First-principles data

CrScTeO6 (P321, no. 150) by HSE06 hybrid DFT => calculated minimum direct band gap 4.42 eV, calculated Eg^SOC 4.05 eV
B20 RuGe by r2SCANh => calculated minimum direct band gap 0.68 eV, mass density 10.21 g/cm^3, energy relative to competing phases -20 meV/atom; vs experimental value: band gap = 0.15 eV (B20 cubic, ceramic, electrical resistivity)
AlZnPSe (R3m, no. 160) by HSE06 hybrid DFT => calculated minimum direct band gap 3.07 eV, mass density 3.88 g/cm^3, energy relative to competing phases 18 meV/atom
Cu3AsSe2S2 (Pmn21, no. 31) by HSE06 hybrid DFT => calculated minimum direct band gap 0.42 eV
ordered Ba0.25Sr0.75O (Pm-3m, no. 221) by PBE0 => calculated minimum direct band gap 4.65 eV, mass density 5.29 g/cm^3, energy relative to competing phases 40 meV/atom
HgAg2SiSe2S2 (C2, no. 5) by HSE06 hybrid DFT => calculated minimum direct band gap 1.42 eV
corundum-type Nb2Mg4O9 by r2SCAN meta-GGA => calculated minimum direct band gap 4.16 eV
MoSc6O12 (R-3, no. 148) by HSE06 hybrid DFT => calculated minimum direct band gap 3.93 eV, calculated Eg^SOC 3.79 eV
Ag2RbAsS4 (I222, no. 23) by r2SCANh => calculated minimum direct band gap 1.80 eV, mass density 4.15 g/cm^3, energy relative to competing phases -12 meV/atom
RuBiTe (P21/c, no. 14) by HSE06 hybrid DFT => calculated minimum direct band gap 1.04 eV
Ga2In2HgAs4S (R3m, no. 160) by HSE06 hybrid DFT => calculated minimum direct band gap 0.42 eV
paraelectric Nb2Bi2PbO9 by HSE06 hybrid DFT => calculated minimum direct band gap 3.51 eV
Ag2GeSeS2 (Cc, no. 9) by r2SCAN meta-GGA => calculated minimum direct band gap 0.59 eV
chalcopyrite CdGeP2 (I-42d) by HSE06 hybrid DFT => calculated minimum direct band gap 1.75 eV; vs experimental value: band gap = 1.72 eV (chalcopyrite, 298 K, direct)
MnCuO2 (C2/m, no. 12) by HSE06 hybrid DFT => calculated minimum direct band gap 2.50 eV
ScRbF4 (Pmmn, no. 59) by HSE06 hybrid DFT => calculated minimum direct band gap 8.59 eV
zinc-blende CdS (F-43m, no. 216) by HSE06 hybrid DFT => calculated minimum direct band gap 2.14 eV; vs experimental value: band gap = 2.5 eV (cubic, direct)
stillwellite-type BaBPO5 by HSE06 hybrid DFT => calculated minimum direct band gap 7.53 eV
GaMg2AgTe4 (I-4, no. 82) by HSE06 hybrid DFT => calculated minimum direct band gap 1.93 eV, mass density 4.73 g/cm^3, energy relative to competing phases 18 meV/atom
CaAs2P (P-1, no. 2) by HSE06 hybrid DFT => calculated minimum direct band gap 0.19 eV, calculated Eg^SOC 0.19 eV
CsSO2F (Pnma, no. 62) by HSE06 hybrid DFT => calculated minimum direct band gap 6.52 eV, mass density 3.06 g/cm^3, energy relative to competing phases 55 meV/atom
MoNdO4Br (P-1, no. 2) by HSE06 hybrid DFT (remark: 4f levels left out) => calculated minimum direct band gap 3.38 eV, calculated Eg^SOC 2.96 eV
ScZnCsS3 (Cmcm, no. 63) by HSE06 hybrid DFT => calculated minimum direct band gap 3.27 eV, calculated Eg^SOC 3.20 eV
Sr2SeS (R-3m) by HSE06 hybrid DFT => calculated minimum direct band gap 3.73 eV